Computed values

TiBi2ScO6 (No. 146), -3% isotropic strain within the (0001) plane | PET-MAD-S 1.6 (machine-learned potential) | volume: 12.6 Å³/atom
AuNi2Sn (Ama2) | SevenNet-l3i5 (machine-learned potential) | volume: 15.3 Å³/atom
TiGe (No. 216) | SevenNet-0 (machine-learned potential) | volume: 24.8 Å³/atom
ZrTiSe4 (P-4m2) | PBE | volume: 22.9 Å³/atom [observed: ZrTiSe4 (P2/m): volume 23.13 Å³/atom (diffraction)]
ordered Zr0.25Ti0.75N (No. 166) | PBE | volume: 10.2 Å³/atom
Ta5MoC6 (C2/m), at 10 GPa | LDA | volume: 10.4 Å³/atom
MoTiN (No. 160) | LDA | volume: 11.8 Å³/atom
Ni4B3 (No. 62), -1% isotropic strain within the (001) plane | PBEsol | volume: 8.1 Å³/atom [observed: unstrained Ni4B3 (Pnma): volume 8.36 Å³/atom (diffraction)]
WTaO4 (No. 113) | PBEsol | volume: 11.4 Å³/atom
Re4Y2SiGeC2 (No. 38) | PET-OMAD-S (machine-learned potential) | volume: 15.5 Å³/atom
CoTiSi (No. 189), +2% axial strain in the [1-100] direction | PET-OMat-S (machine-learned potential) | volume: 13.1 Å³/atom
rutile CrO2 (P42/mnm) | PBEsol | volume: 9.3 Å³/atom [observed: volume 9.50 Å³/atom (diffraction)]